[r²SCAN] α-sodium aluminate in R3̄m: V/N = 9 Å³ per atom
[r²SCAN] ordered Hf₀.₇₅Zr₀.₂₅B in Pmm2: V/N = 13 Å³ per atom
[r2SCAN+U] CaVP₄O₁₂ in C2/c: V/N = 13 Å³ per atom
[r2SCAN+rVV10] Cr₂Te₂Se in R3̄m: V/N = 24 Å³ per atom
[r²SCAN] LaV₃O₉ in P2₁/m: V/N = 13 Å³ per atom
[r²SCAN] LaMn₃ in Pm: V/N = 21 Å³ per atom
[r²SCAN] SrPbHg₆Ti₈O₂₄ in R3̄: V/N = 12 Å³ per atom
[r2SCAN+rVV10] Tl10Hf5O2F30 in P-1: V/N = 16 Å³ per atom
[r²SCAN] BaSi(PO₄)₂ in C2/m: V/N = 12 Å³ per atom
[r2SCAN+rVV10] Sb₂TeSe₂ in R3m: V/N = 29 Å³ per atom; vs experimental value: volume 28.79 Å³/atom (diffraction)
[HSE06] Mg₃Al₂Sb₄ in C2/c: V/N = 28 Å³ per atom
[r²SCAN] NaNiGa₂Al₄ in P4/mmm: V/N = 18 Å³ per atom
[r²SCAN] CaCoO₃ in Pnma: V/N = 10 Å³ per atom
[r²SCAN] NaLuCd₂Te₄ in P3̄m1: V/N = 33 Å³ per atom
[r2SCAN+rVV10] Ra2AuP in Fm-3m: V/N = 32 Å³ per atom
[r2SCAN+rVV10] ZnB₂Se₄ in Pc: V/N = 18 Å³ per atom
[r2SCAN+rVV10] Nd₂YIn₃O₉ in P6₃cm: V/N = 15 Å³ per atom
[r2SCAN+rVV10] In₄Se₂S in Pnnm: V/N = 27 Å³ per atom
[r²SCAN] Al6O3N4 in P63/mmc: V/N = 10 Å³ per atom
[HSE06+D3] Ba₂MgCd₃As₄ in P4̄m2: V/N = 25 Å³ per atom
[r²SCAN] CaTa4O11 in P6322: V/N = 13 Å³ per atom; vs experimental value: volume 12.84 Å³/atom (diffraction)
[r²SCAN] Na₄Ag₂O in P4/nmm: V/N = 18 Å³ per atom
[HSEsol] niobium iron antimonide in F4̄3m: V/N = 17 Å³ per atom
[r2SCAN+U] CoAl(BO₃)₂ in P2/c: V/N = 8 Å³ per atom